Simulation summary

| Crystal | Space group | System | Functional | Remark | Calculated min. direct gap [eV] | experiment |
|---|---|---|---|---|---|---|
| vacancy-ordered double perovskite Cl$_{6}$Cs$_{2}$Pd | - | on the lattice of Cs2PdBr6 | HSE06@PBE | - | 2.871 | - |
| tetragonal LaOF | P4/nmm | - | HSE06@PBE | - | 7.118 | - |
| KYS2 | R-3m | +1% uniaxial strain along [11-20] | HSE06@PBE | - | 4.185 | - |
| AlGaN$_{3}$Sc | Imm2, #44 | +2% biaxial strain in the (001) plane | HSE06 | - | 3.209 | - |
| O$_{5}$TaV | Pmn2$_{1}$, #31 | -0.8% biaxial strain in the (010) plane | PBE | - | 1.954 | - |
| Au$_{3}$KS$_{2}$ | C2/m, #12 | -0.75% biaxial strain in the (001) plane | HSE06@PBE | - | 2.164 | - |
| ordered Rb$_{0.4}$K$_{0.6}$Cl | C2/m, #12 | -1% biaxial strain in the (001) plane | PBE0@PBE | - | 7.448 | - |
| wurtzite InP | - | -1% biaxial strain in the (0001) plane | HSE03 | - | 1.413 | InP (P63mc): band gap 1.42 eV (nanostructure, 300 K, photoluminescence) |
| LaLuO$_{3}$ | P3m1, #156 | - | HSE03 | - | 5.691 | LaLuO3 (Pnma): optical gap 5.6 eV (at an unstated temperature, on a single crystal) |
| ordered ZnTe$_{0.25}$Se$_{0.75}$ | P$\bar{4}$3m, #215 | at 4 GPa | HSE06@PBE | - | 2.062 | - |
| orthorhombic N$_{2}$SiZn | - | +0.8% biaxial strain in the (010) plane | HSE06@PBE | - | 5.114 | - |
| beta-ReCl4 | P2/c | +2% uniaxial strain along [001], other dimensions held | PBE | - | 0.364 | - |
| ordered Hf$_{0.75}$Zr$_{0.25}$O$_{2}$ | P$\bar{4}$2m, #111 | -1% uniaxial strain along [001] | PBEsol | - | 4.363 | - |
| Al$_{2}$Te$_{3}$ | R$\bar{3}$c, #167 | - | HSE06@PBE | doubtful: the step to a band edge, which was taken from another method's bands, may not hold here | 0.936 | Al2Te3 (wurtzite, P63mc): optical gap 2.2 eV (300 K) |
| β-ClCu | - | - | PBE0 | - | 2.501 | ClCu (γ, F-43m): band gap 3.39 eV |
| AlHO$_{2}$ | Pmn2$_{1}$, #31 | at 5 GPa | GW (G0W0 from PBE) | - | 8.746 | - |